Calculated properties

| compound | symmetry | case | observed | functional | remark | result |
|---|---|---|---|---|---|---|
| trigonal NbMoN2 (niobium molybdenum nitride) | No. 164 | -3% uniaxial strain along [0001] | - | PBE | - | mean transverse strain 0.808 % |
| Mn6MoO12 | R-3 | - | - | PBE+U | - | formation energy -1.96 eV per atom |
| SnSeS | - | sheet, +0.75% biaxial strain in its plane | - | PBEsol | - | calculated band gap 0.89 eV |
| monoclinic TaWSe4 (tantalum tungsten selenide) | No. 12 | +1% uniaxial strain along [001] | - | PBE+D3(BJ) | - | energy relative to the unstrained cell 0.936 meV/atom; uniaxial stress, positive in tension 1.545 GPa |
| GeSiN2O | Cc | - | - | PBE0@PBE | - | calculated smallest direct gap 5.956 eV |
| tetragonal ordered WGe0.5Si1.5 | No. 109 | +1% uniaxial strain along [001] | - | r2SCAN | - | density of states within about 0.4 eV of the Fermi level 0.131 states/eV per atom; energy relative to the unstrained cell 2.070 meV/atom; uniaxial stress, positive in tension 4.742 GPa |
| tetragonal Ca2InTaO6 (calcium indium tantalum oxide) | No. 123 | - | - | MACE-MPA-0 (machine-learned potential) | - | lowest optical phonon at the zone centre (negative if imaginary) -155.0 cm⁻¹ |
| triclinic SiGe3N4O2 | No. 1 | +1.6% uniaxial strain along [010] | - | PBE+D3(BJ) | - | electron effective mass 0.38 electron masses |
| trigonal In3PBi2 | No. 156 | - | - | r2SCAN | - | formation energy -0.10 eV per atom |
| rhombohedral GaFeO3 (gallium iron oxide) | No. 148 | - | GaFeO3 (orthorhombic Pc2_1n, Pna21): saturation moment per atom = 0.09 μB (ceramic, 5 K, vibrating sample magnetometry) | LDA | - | magnetic moment 0.00 μB per atom |
| hexagonal ordered GaSe0.5S0.5 | No. 187 | - | - | LDA | - | formation energy -0.63 eV per atom |
| monoclinic Ir-Rh-Co compound IrRhCo2 | No. 8 | - | - | PET-OMat-S (machine-learned potential) | - | bulk modulus 145 GPa |
| trigonal ordered Mg0.5Zn0.5Se | No. 156 | +0.75% uniaxial strain along [11-20] | - | RPBE+D3 | - | hole mass (harmonic mean over directions) 0.371 m_e |
| tetragonal ZrAlC2 (zirconium aluminum carbide) | No. 123 | - | - | PET-OMat-S (machine-learned potential) | - | bulk modulus 182 GPa |
| rutile germania | - | +1.6% biaxial strain in the (001) plane | unstrained GeO2 (P42/mnm): a = 4.397, c = 2.862 Å (diffraction); unstrained GeO2 (tetragonal, P42/mnm): density = 6.239 g/cm³ (298 K) | LDA | - | lattice constant a 4.442 Å; lattice constant c 2.836 Å; density 6.210 g/cm³; mean distance to the nearest neighbour 1.866 Å; shortest distance from Ge to its first shell of neighbours 1.866 Å; longest distance from Ge to its first shell of neighbours 1.928 Å |
| hexagonal Ru-Rh compound Ru3Rh | No. 187 | - | - | r2SCAN | - | elastic constant C13 178.7 GPa; elastic constant C33 628.6 GPa; elastic constant C44 149.0 GPa; Poisson's ratio (Hill average) 0.267; longitudinal speed of sound in a polycrystal 6.700 km/s; transverse speed of sound in a polycrystal 3.777 km/s |
| monoclinic Ni-Hg-Sn compound Ni4Hg3Sn3 | No. 10 | -0.75% biaxial strain in the (001) plane | - | LDA | - | density of states within about 0.2 eV of the Fermi level 0.442 states/eV per atom; energy relative to the unstrained cell 0.924 meV/atom; mean in-plane stress, positive in tension -1.194 GPa |
| Ti3Co3SiGe2 | P-62c | - | - | r²SCAN+rVV10 | - | density of states within about 0.4 eV of the Fermi level 0.622 states/eV per atom; spin polarisation near the Fermi level 2.97 %; largest spin moment on one atom 0.694 μB |
| rhombohedral Ga7As6Sb | No. 160 | - | - | PBEsol | - | calculated band gap 0.00 eV |
| W2Se3S | - | sheet | - | LDA | doubtful | ionization energy 5.64 eV |
| Sm3CoGaS7 | P63 | - | - | PBE | - | formation energy -1.76 eV per atom |
| MnZnPCl | - | sheet | - | r2SCAN | not the ground state | largest spin moment on one atom 4.397 μB |
| orthorhombic W-Nb compound WNb | No. 65 | - | - | PBE | - | calculated band gap 0.00 eV |
| rock-salt YSe | Fm-3m | -1.2% biaxial strain in the (001) plane | - | r²SCAN+SOC | - | density of states within about 0.2 eV of the Fermi level 0.477 states/eV per atom; mean Fermi velocity 8.683 10⁵ m/s; energy relative to the unstrained cell 5.063 meV/atom; mean in-plane stress, positive in tension -2.882 GPa |